* KBiSn2O6 (Fm-3m): GGA-PBE B_0 146 GPa
* MoSeTe (R3m): LDA B_0 50 GPa
* SnSi3C4 (Pmm2): GFN1-xTB (tight binding) B_0 193 GPa
* Au3Cu3Sn2 (P-6m2): MACE-MPA-0 (machine-learned potential) B_0 89 GPa
* In5P3As2 (I-4m2): r²SCAN B_0 64 GPa
* LuIn2GaO6 (R3): SevenNet-l3i5 (machine-learned potential) B_0 164 GPa
* IrNiGeSi (Pm): SevenNet-0 (machine-learned potential) (remark: doubtful: it relaxed to a cell whose proportions differ from the given one's by over 8%) B_0 173 GPa
* CoPd3Ge2Si2 (Pm): PET-OMat-S (machine-learned potential) B_0 141 GPa
* calomel (mercurous chloride): rev-vdW-DF2 B_0 21 GPa [lab value: bulk modulus 20.83 GPa (tetragonal, 298 K, adiabatic, Hill average of single-crystal constants, Brillouin scattering elastic constants)]
* WZ gallium arsenide: r²SCAN B_0 72 GPa [lab value: GaAs (F-43m): bulk modulus 75.5 GPa]
* B1 aluminum arsenide: r²SCAN B_0 90 GPa [lab value: AlAs (F-43m): bulk modulus 74 GPa (X-ray diffraction in a diamond anvil cell)]
* epsilon-iron: GGA-PBE B_0 295 GPa [lab value: Fe (Im-3m): bulk modulus 170 GPa (isothermal)]
* MnZn6 (Cmmm): PET-OMat-S (machine-learned potential) B_0 74 GPa
* CoAl3 (P4/mmm): LDA B_0 115 GPa
* cubic perovskite SrTaO3 (Pm-3m): MACE-MPA-0 (machine-learned potential) B_0 183 GPa
* Janus SnSSe: PBE+D3(BJ) B_0 36 GPa